First-principles data

Within rVV10, titanium(IV) sulfide (Cm) is found to have a volume of 19.6 Å³/atom. Experimentally, TiS2 (C2/m) has a volume of 39.12 Å³/atom (diffraction). Ni2LiAs2 (Fmmm) was studied in SOGGA11, where its volume equals 15.5 Å³/atom. Within PET-OMat-S (machine-learned potential), GaAlInP2Sb (Cm) is found to have a volume of 25.6 Å³/atom. Ga2SrB2N (I4/mmm) was studied in SevenNet-0 (machine-learned potential), where its volume equals 14.0 Å³/atom. AlCuBe2Te4 (I-42m) was studied in PET-OMat-S (machine-learned potential), where its volume equals 25.3 Å³/atom. ordered In0.25Ga0.25Al0.5Sb (Pmm2) was studied in DFT (PBEsol), where its volume equals 30.3 Å³/atom. Within hybrid DFT (HSE06), Si5CGe4 (I-4m2) (at 3 gigapascals) is found to have a volume of 18.2 Å³/atom. Within DFT (PBEsol), Na2HgO2 (I4/mmm) (-0.5% uniaxial strain along [100]) is found to have a volume of 15.4 Å³/atom. Measurements on unstrained Na2HgO2 (I4/mmm) find a volume of 15.49 Å³/atom (diffraction). Ga3Ag2LiO6 (C2/m) was studied in r2SCAN+D4, where its volume equals 11.5 Å³/atom. SnCuLi2 (F-43m) was studied in DFT (PBEsol), where its volume equals 15.0 Å³/atom. Experimentally, it has a volume of 15.49 Å³/atom (diffraction). Within DFT-LDA, IrGe2 (Pnnm) is found to have a volume of 16.6 Å³/atom. Pb3Mg2S5 (R-3m) (-1% uniaxial deformation along [1-100]) was studied in MACE-MPA-0 (machine-learned potential), where its volume equals 23.2 Å³/atom. Within SevenNet-l3i5 (machine-learned potential), ZrAgGa (Amm2) is found to have a volume of 18.7 Å³/atom. ordered Pd2Si0.5Ge0.5 (Imma) was studied in hybrid DFT (HSE06), where its volume equals 14.9 Å³/atom. AlRh2Si2 (C2/m) was studied in DFT (PBEsol), where its volume equals 14.3 Å³/atom. ordered Cd0.75Hg0.25Te (R3m) (at 1 gigapascals) was studied in Stillinger-Weber (force field), where its volume equals 33.2 Å³/atom. Within HISS, La3AuGa2 (P4/mmm) is found to have a volume of 27.2 Å³/atom. ordered Si0.5Ge0.375Sn0.125 (Pm) was studied in r2SCAN+SOC, where its volume equals 22.7 Å³/atom. Within SevenNet-0 (machine-learned potential), ordered Ba0.75Sr0.25 (P-6m2) is found to have a volume of 62.2 Å³/atom. Within LDA+SOC, calcium peroxide (Cmcm) is found to have a volume of 13.1 Å³/atom. Within DFT (PBEsol), Pd3Pt (Pmm2) is found to have a volume of 14.7 Å³/atom. Within r2SCAN+SOC, In5N3P2 (R-3m) is found to have a volume of 15.7 Å³/atom. Within HSE06+D3(BJ), Hf4TiS6Se4 (P3m1) (+1% uniaxial strain along [1-100]) is found to have a volume of 21.7 Å³/atom. HgMoO4 (C2/c) was studied in CHGNet 0.3.0 (machine-learned potential), where its volume equals 14.8 Å³/atom. Experimentally, it has a volume of 13.58 Å³/atom (diffraction).